DFT results

| Crystal | Space group | Case | measured | Method | Remark | Result |
|---|---|---|---|---|---|---|
| Ga6CrLa2 | Fm-3m, #225 | neutral La vacancy (V_{La}), 36-atom supercell | - | DFT-PBEsol | not the ground state | mean density of states in a window of roughly ±0.4 eV centred on E_F 0.524 states/eV per atom; spin polarisation in the vicinity of the Fermi level 19.04 % |
| Cu2Ca3O5 | Immm, #71 | (0 1 0) surface, 5.7 Å thick | - | DFT-PBEsol | - | valence band maximum below the vacuum level 3.81 eV |
| LaTa2Fe3 | P4/mmm | (110) surface, 8.6 Å film | - | HISS | doubtful: it includes the strain energy of another functional's geometry | E_surf -0.27 J/m² |
| MgCa4 | I4/m, #87 | (1 0 1) surface, 11.1 Å thick | - | DFT (LDA) | doubtful: it includes the strain energy of another functional's geometry | E_surf 0.66 J/m² |
| rock-salt PbSe | - | Ca atom occupying a Pb lattice site (Ca_{Pb}), substituted fraction x = 1/16 | undoped PbSe (Fm-3m): band gap = 0.27 eV (powder, diffuse reflectance) | SOGGA11-X | - | computed widest band gap in the vicinity of the Fermi level 2.249 eV; computed gap between the highest occupied and lowest unoccupied levels 2.249 eV |
| Ba4SnP | P4/mmm | (101) surface, 4.6 Å film | - | DFT-PBEsol | - | mean density of states in a window of roughly ±0.2 eV centred on E_F 1.204 states/eV per atom |
| Ta4Mo3Ir | Pmmm | - | - | hybrid DFT (HSE06) | - | atomic volume 16.4 A^3/atom |
| In3MoZr4 | P4/mmm, #123 | Ta atom occupying a Zr lattice site (Ta_{Zr}) (13-fold site), substituted fraction x = 1/16 | - | DFT (r2SCAN) | - | mean density of states in a window of roughly ±0.4 eV centred on E_F 0.599 states/eV per atom |
| Ba2Pd6BSb | C2/m | neutral Ba vacancy, 30-atom cell | - | DFT-PBEsol | - | mean density of states in a window of roughly ±0.4 eV centred on E_F 0.504 states/eV per atom |
| InAgAu | P3m1, #156 | neutral Au vacancy (V_{Au}) (site 2 of 4), 48-site supercell, all Δμ = 0 relative to the elemental phases | - | hybrid DFT (HSE06) | doubtful: it includes the strain energy of another functional's geometry | formation enthalpy 0.49 eV |
| Pb5HfO8 | Cccm, #66 | two solute atoms near each other | - | DFT-PBEsol | - | defect pairing energy (negative when pairing is favourable) -0.452 eV |
| PdTa2Se6 | C2/m, #12 | neutral Ta vacancy (V_{Ta}), 27-site supercell, all Δμ = 0 relative to the elemental phases | - | TM | doubtful: it includes the strain energy of another functional's geometry | formation enthalpy 5.25 eV |
| PtSnTe4 | P2/m, #10 | - | - | SG4 | - | atomic volume 26.5 A^3/atom |
| Zr2Hf3SSe9 | P3m1, #156 | - | - | DD-r2SCANH | - | computed widest band gap in the vicinity of the Fermi level 1.140 eV; computed gap between the highest occupied and lowest unoccupied levels 1.140 eV |
| GaY3N | R-3m, #166 | - | - | DFT-PBEsol | - | mean density of states in a window of roughly ±0.4 eV centred on E_F 0.359 states/eV per atom |
| B2 RuSi | - | As atom occupying a Ru lattice site (As_{Ru}), substituted fraction x = 1/16 | - | DFT-PBEsol | - | ΔE_sub 4.77 eV |
| CsRb3Li2Sb2 | Pm | - | - | PBE0 | - | median photon energy hν for optical transitions 4.044 eV |
| MgLa2GeO6 | R-3 | Cr substituting for Ge, 1 in 4 | - | hybrid DFT (HSE06) | doubtful | computed widest band gap in the vicinity of the Fermi level 2.717 eV |
| Zr2Y3CaN6 | C2/m, #12 | (1 0 0) surface, 7.1 Å thick | - | DFT (r2SCAN) | - | E_surf 1.40 J/m² |
| Pd2Y3Si3 | P21/m, #11 | neutral Pd vacancy (V_{Pd}), 32-site supercell, all Δμ = 0 relative to the elemental phases | - | DFT (LDA) | doubtful: it includes the strain energy of another functional's geometry | formation enthalpy 2.83 eV |
| ZnK2Br4 | P21/m, #11 | neutral K vacancy (V_{K}) (site 1 of 2), 28-site supercell, all Δμ = 0 relative to the elemental phases | - | DFT (LDA) | doubtful: it includes the strain energy of another functional's geometry | formation enthalpy 4.88 eV |
| Ga2TeSe | C2/m | sheet, 2 layers | - | r2SCAN+D3(BJ) | - | cleavage energy E_cl 0.26 J/m² |
| Rh3IrCa2 | R-3m, #166 | neutral Rh vacancy (V_{Rh}), 24-atom supercell | - | r2SCAN-L | doubtful: the average over energy may be far from the value at the Fermi level itself, and can even change the other way | mean density of states in a window of roughly ±0.4 eV centred on E_F 0.934 states/eV per atom |
| GaMg2 | P63/mmc, #194 | (0001) surface, 14.4 Å thick | - | r2SCAN+D4 | - | electron work function 3.86 eV |
| Cu2SiS3 | Cmc21 | Sn substituting for Cu, 1 in 12 | - | DFT (LDA) | - | net μ_spin per cell 0.926 μ_B; maximum local spin moment 0.258 μ_B |
| Bi3Pd2Sr2 | - | film with its surfaces parallel to the (100) planes, roughly 11 angstroms thick, using the ordered phase's crystallographic axes, outermost bismuth atoms replaced by phosphorus | - | DFT-PBEsol | doubtful | mean density of states in a window of roughly ±0.2 eV centred on E_F 0.329 states/eV per atom |
| CuHf3 | P4/mmm, #123 | (1 1 0) surface, 11.0 Å thick | - | rev-vdW-DF2 | - | mean density of states in a window of roughly ±0.2 eV centred on E_F 1.216 states/eV per atom |
| VO3 | C2/m, #12 | N atom occupying an O lattice site (N_{O}) (site 4 of 6), substituted fraction x = 1/24 | - | r2SCAN+D3(BJ) | doubtful: the moment doesn't fit the electron count, so bands are partly filled on this k-mesh | computed widest band gap in the vicinity of the Fermi level 0.917 eV; computed gap between the highest occupied and lowest unoccupied levels 0.000 eV |
| Al2Ni3PdHf2 | P3m1, #156 | - | - | r2SCAN+rVV10 | - | computed band-gap energy 0.00 eV |
| V2ZrCaO8 | I-4m2, #119 | (1 0 0) surface, 10.5 Å thick | - | LDA+U | doubtful: it includes the strain energy of another functional's geometry | E_surf 0.69 J/m² |
| MoNb2Ta2P5 | P-6m2, #187 | Bi atom occupying a Ta lattice site (Bi_{Ta}), substituted fraction x = 1/6 | - | r2SCAN+SOC | - | mean density of states in a window of roughly ±0.4 eV centred on E_F 0.345 states/eV per atom |
| Pb2SSe | Cm, #8 | neutral H interstitial defect (H_{i}), 36-atom supercell | undoped PbS0.5Se0.5 (alloy, Fm-3m): band gap = 0.33 eV (300 K) | DFT (r2SCAN) | - | computed widest band gap in the vicinity of the Fermi level 0.627 eV; computed gap between the highest occupied and lowest unoccupied levels 0.000 eV |